Simulation summary

Cs2LiRhF6 (Fm-3m)
functional: HSE06
calculated band gap: 4.37 eV

SrMg3PbN4 (P1), ordered, space group P1, 46% unlike pairs
functional: HSE06
remark: doubtful: a label or description may not fit the structure that was computed
calculated band gap: 1.35 eV

NbSn2SSe5 (P3m1), at 6 GPa
functional: HSE06+D3(BJ)
calculated band gap: 0.00 eV

Pb2Sn2HgS5 (Cm), biaxially strained by +1% in the (001) plane
functional: GLLB-SC
calculated band gap: 1.18 eV

Ba2IrO6 (Fm-3m), biaxially strained by +1.5% in the (110) plane
functional: HISS
calculated band gap: 0.00 eV

C2H5N3O3 (Cc), pressurized to 4 GPa
functional: OFR2
calculated band gap: 3.11 eV

ordered TiS0.5Se1.5 (P2/m)
functional: HSE06
calculated band gap: 0.34 eV

MgSbTe2I (C2/m)
functional: LDA
calculated band gap: 1.13 eV

Sr4CuAuSb2 (P4/mmm)
functional: HSE06
calculated band gap: 0.41 eV

Ga6NP5 (P3m1)
functional: HSE06
calculated band gap: 0.45 eV

PdPtSi2 (P4mm)
functional: PBEsol
calculated band gap: 0.00 eV

In4GaN5 (I4/m), +1.6% uniaxial strain along [100], other dimensions held
functional: MS-B86bl
remark: doubtful: the gap is so narrow that the bands may be crossed or inverted
calculated band gap: 0.11 eV
measured: Ga0.2In0.8N (alloy, P63mc): band gap = 0.98 eV (film, 10 K, photoluminescence)